## AlMoRh₂ in P4/mmm
SCAN+rVV10 results
ΔEf: -0.74 eV per atom

## Al₂AsGaN₂ in P2₁
PET-OMAD-S (machine-learned potential) results
remark: without LO-TO splitting
maximum zone-center phonon frequency (no LO-TO splitting): 650 cm-1

## C₄GeHfTi₂ in P3m1
DFT (r2SCAN) results
remark: doubtful
lattice thermal conductivity in the c direction at 300 K: 12.30 W/mK

## HgTe₃Zn₂ in P3m1, applied [1-100]–[11-20] shear of +3.6%
Stillinger-Weber (force field) results
remark: without LO-TO splitting
maximum zone-center phonon frequency (no LO-TO splitting): 271 cm-1

## gamma′-gallium selenide, at p = 1 GPa
rev-vdW-DF2 results
cell volume per atom: 24.2 A^3/atom
experiment: GaSe (P63/mmc) at ambient pressure: volume 24.13 Å³/atom (diffraction)

## F₈SiSr₂ in C2/m, +2% [001] uniaxial strain
DFT-PBEsol results
cell volume per atom: 14.2 A^3/atom

## SrPdAuSi2 in I-4m2, +2.4% uniaxial strain along [110]
MACE-MPA-0 (machine-learned potential) results
strain energy Es: 2.133 meV per atom
uniaxial stress (+ tensile, − compressive): 1.424 GPa

## CaCs₂F₆Mg in Fm-3m
HSE06+BSE results
Eb (lowest direct exciton): 1.230 eV
energy of the first bright exciton: 8.289 eV
refractive index at λ = 589 nm from the Bethe–Salpeter equation: 1.600

## BePbSb₄SnZn in I-4
HISS results
cell volume per atom: 29.9 A^3/atom

## CsS₂Sc in P6₃/mmc, at p = 6 GPa
r2SCAN+D3(BJ)-ATM results
cell volume per atom: 23.2 A^3/atom

## Ga₇InS₂Se₆ in P3m1, at p = 1.5 GPa
PET-OMAD-S+D3(BJ) (machine-learned potential) results
lowest q = 0 optical phonon frequency ν_opt (minus sign if imaginary): 19.01 cm-1

## CdMgS₄Zn₂ in P-42m, (001) in-plane biaxial strain of +2%, no out-of-plane cell relaxation
MS2 results
calculated direct band gap: 2.259 eV

## C₄O₆ in P2₁/c, at p = 8 GPa
HISS results
calculated bandgap: 5.70 eV

## In₂N in P6₃mc
DFT (r2SCAN) results
DOS within ~0.2 eV of EF: 0.211 states/eV per atom

## AlCuNi in Cmcm
PET-OMat-S (machine-learned potential) results
remark: doubtful: it relaxed to a cell whose proportions differ from the given one's by over 8%
lowest q = 0 optical phonon frequency ν_opt (minus sign if imaginary): 59.39 cm-1

## Cl₂FeO₂Sr₂ in I4/mmm
r2SCAN+rVV10 results
cell volume per atom: 17.6 A^3/atom